First-principles data

Task: estimate the r²SCAN result for RuSi2O6 in P2_1.
Answer: largest atomic moment 1.10 μB, magnetisation 0.00 T and size of the spin polarisation at Fermi level 0.00 %

Q: What does r²SCAN+rVV10 give for SO in P2_1?
A: The density is 2.04 g/cm³, the energy above competing phases is 9 meV/atom and the cohesive energy is 3.75 eV/atom.

Task: estimate the GGA-PBEsol result for Mn2Ga in I4/mmm (remark: the magnetic order is undecided).
Answer: net magnetic moment 0.00 μB/atom
As measured, Mn2Ga (D022, I4/mmm) has a saturation moment per atom of 0.47 μB.

Q: What does r²SCAN give for the (331) face of LiMnAl2 in Fm-3m?
A: The work function is 3.81 eV.

Task: estimate the a learned potential, on a structure that the potential relaxed and DFT didn't result for InBi in Pnnm.
Answer: volume by a learned potential, on a structure that it relaxed and DFT didn't 35.02 Å³ per atom, formation energy by a learned potential, on a structure that it relaxed and DFT didn't 0.040 eV per atom and energy above rivals by a learned potential, on a structure that it relaxed and DFT didn't 54 meV per atom
Experiment gives InBi (P4/nmm) a volume of 29.88 Å³/atom (diffraction).

Task: estimate the r²SCAN result for Mg2TaO4 in Imm2.
Answer: formation energy -2.91 eV/atom

Q: What does r²SCAN give for Co3B2 in C2/m (remark: the magnetic order is undecided)?
A: The net magnetic moment is 0.53 μB/atom.

Q: What does r²SCAN give for LaTiBi in P4/nmm?
A: The net magnetic moment is 0.59 μB/atom.

Q: What does r²SCAN give for V2GaSn in P-6m2?
A: The density is 6.33 g/cm³, the energy above competing phases is 165 meV/atom, the cohesive energy is 3.91 eV/atom and the states at Fermi level is 0.61 per eV per atom.

Task: estimate the r²SCAN result for LiMg8Zn4Ta7N20 in P1.
Answer: theoretical least direct gap 2.44 eV

Q: What does r²SCAN give for AgCO2F2 in P2_1/c?
A: The net magnetic moment is 0.00 μB/atom.

Q: What does HSE06 give for Mn2SiO4 in I-42d?
A: The mean altermagnetic splitting in HSE06 is 0.032 eV.

Q: What does r²SCAN give for the (101) face of Co2NiGa4 in I4/mmm?
A: The surface energy is 1.31 J/m2.

Task: estimate the r²SCAN result for TbTiVN4 in Pnma.
Answer: density 6.90 g/cm³ and energy above competing phases 112 meV/atom

Q: What does r²SCAN+rVV10 give for BiFeInTe4 in P-1?
A: The largest atomic moment is 3.09 μB, the magnetisation is 0.00 T and the lead of parallel spins over the best other order is -280 meV per magnetic atom.

Q: What does r²SCAN give for the (301) face of RuOs2O6 in Pnnm?
A: The work function is 5.07 eV.